DFT results

GaTe, sheet
functional: rSCAN
valence band maximum below the vacuum level: 5.56 eV

orthorhombic iron monoboride (FeB) (#62), +2.4% uniaxial deformation along [010], cell otherwise fixed
functional: GGA-PBEsol
mean distance to the closest neighbouring atom: 1.967 Å
shortest B–neighbor distance in the first coordination shell: 1.820 Å
first-shell B bond distance (max.): 1.820 Å

tetragonal CdCuO2 (#115)
functional: LDA
near-Fermi-level density of states (DOS, window half-width ≈ 0.2 eV): 0.232 states/eV per atom
mean Fermi speed: 5.000 10⁵ m/s
modulus of rigidity (Hill average): 35.63 GPa
Hill Young's modulus EH: 99.13 GPa
single-crystal elastic constant C11: 290.7 GPa
single-crystal elastic constant C12: 249.6 GPa

monoclinic Ge5SiN8 (#6), +2.25% [010] uniaxial strain
functional: PET-OMAD-S (machine-learned potential)
cell volume per atom: 12.2 A^3/atom

GeSi3C3Sn (Pmm2), -1.5% uniaxial strain along [100]
functional: GFN1-xTB (tight binding)
cell volume per atom: 13.7 A^3/atom

hexagonal silica (SiO2) (#181), +1.5% [1-100] uniaxial strain
functional: Tersoff (force field)
energy relative to the unstrained structure: 0.868 meV/atom
tension-positive uniaxial stress: 1.321 GPa

cubic Mo3TlN (#221)
functional: GGA-PBE
E_f: 0.13 eV atom⁻¹

monoclinic yttrium tantalate (YTaO4) (#14)
functional: GGA-PBEsol
electron effective mass m*: 1.37 m₀

InGaP2 (P3m1), +1.6% biaxial strain in the (0001) plane, other dimensions held
functional: GGA-PBEsol
calculated smallest direct gap: 0.467 eV
experiment: unstrained Ga0.5In0.5P (alloy, F-43m): band gap 1.9 eV (298 K, direct, random alloy (disordered Ga/In))

trigonal YLuO3 (#156), biaxially strained by -3% in the (0001) plane
functional: GGA-PBEsol
calculated band gap: 4.13 eV

tetragonal CoRu3Ni2Si3 (#119)
functional: GGA-PBEsol
crystal density: 7.716 g/cm^3
mean distance to the closest neighbouring atom: 2.343 Å
lattice constant a: 3.853 Å
unit cell dimension c: 16.35 Å
Ru-site bond length averaged over the 4 nearest neighbours: 2.360 Å

trigonal GeSnO4 (#164), P = 2 GPa
functional: GGA-PBE
cell volume per atom: 24.7 A^3/atom

cubic KBiSn2O6 (#225)
functional: GGA-PBE
E_f: -1.33 eV atom⁻¹

spinel CdCr2S4 (Fd-3m), spins ferromagnetic
functional: GGA-PBE
magnetization M: 0.86 Bohr magnetons per atom
experiment: CdCr2S4 (spinel, Fd-3m): saturation moment per atom 0.793 μB (single crystal, 4.2 K, vapor transport grown)

orthorhombic NaSrTa2O6 (#65), biaxially strained by -2% in the (001) plane
functional: LDA
lattice constant a: 7.679 Å
cell parameter along the b axis: 7.702 Å
unit cell dimension c: 4.025 Å
crystal density: 7.931 g/cm^3
mean distance to the closest neighbouring atom: 2.085 Å
shortest O–neighbor distance in the first coordination shell: 1.965 Å

trigonal Sr2GeVO6 (#164)
functional: GGA-PBEsol
largest local spin magnetic moment μ_spin: 0.761 μ_B

TlSe (P63/mmc)
functional: rSCAN
near-Fermi-level density of states (DOS, window half-width ≈ 0.2 eV): 0.501 states/eV per atom
mean Fermi speed: 5.768 10⁵ m/s

monoclinic VNbO4 (#4), FM
functional: LDA
near-Fermi-level density of states (DOS, window half-width ≈ 0.4 eV): 0.475 states/eV per atom
spin polarization ratio near the Fermi energy: 72.57 %
largest local spin magnetic moment μ_spin: 1.331 μ_B

zinc selenide (ZnSe), biaxially strained by -1% in the (111) plane
functional: PBEsol+D3(BJ)
cell volume per atom: 21.5 A^3/atom
experiment: unstrained ZnSe (F-43m): volume 22.76 Å³/atom (diffraction)

trigonal gadolinium oxyselenide (Gd2O2Se) (#164)
functional: SCAN
largest local spin magnetic moment μ_spin: 6.838 μ_B

NiCu9 (P-6m2), -2% uniaxial strain along [11-20]
functional: EAM (force field)
cell volume per atom: 11.7 A^3/atom

trigonal Si2CGe (#156)
functional: LDA
cell volume per atom: 14.9 A^3/atom

orthorhombic YScAlN3 (#44)
functional: mBJ
remark: doubtful
electron effective mass m*: 0.41 m₀

Cd2GeSiO6 (R3)
functional: SevenNet-0 (machine-learned potential)
modulus of rigidity (Hill average): 46.88 GPa
Hill Young's modulus EH: 127.5 GPa
single-crystal elastic constant C11: 286.2 GPa
single-crystal elastic constant C12: 136.9 GPa
single-crystal elastic constant C13: 85.42 GPa
single-crystal elastic constant C33: 210.5 GPa